According to r2SCAN, In₆Pd₅La₇Ge₃ [P6̄] has a volume of 24.7 Å³ per atom. According to r²SCAN+rVV10, BiPd₂Sr₂ [Immm] has a volume of 25.7 Å³ per atom. At the r²SCAN+rVV10 level, InPS4 [C2221] shows a volume of 23.7 Å³ per atom. In the lab, InPS4 (I-4) shows a volume of 23.87 Å³/atom (diffraction). According to r2SCAN, Pt9Ag3B5 [P-62m] has a volume of 13.1 Å³ per atom. According to r2SCAN, NpMg₃Cs₂F₁₂ [R3̄m] has a volume of 16.4 Å³ per atom. According to r2SCAN, Ba2InO4 [I4/mmm] has a volume of 16.9 Å³ per atom. At the r²SCAN+rVV10 level, Pd₂Se₃S [C2/m] shows a volume of 19.3 Å³ per atom. According to r²SCAN+U, Fe₃CoBi₄O₁₂ [P1] has a volume of 12.4 Å³ per atom. According to r2SCAN, In₃Pt₄La₂Ge [P4̄m2] has a volume of 22.2 Å³ per atom. At the r2SCAN level, Ca5Ir [Pnma] shows a volume of 34.0 Å³ per atom. According to r2SCAN, MnRh12Pt3 [P4/mmm] has a volume of 14.0 Å³ per atom. At the r²SCAN+rVV10 level, Er₆CsCI₁₂ [R3̄] shows a volume of 35.4 Å³ per atom. As measured, it has a volume of 36.84 Å³/atom (diffraction).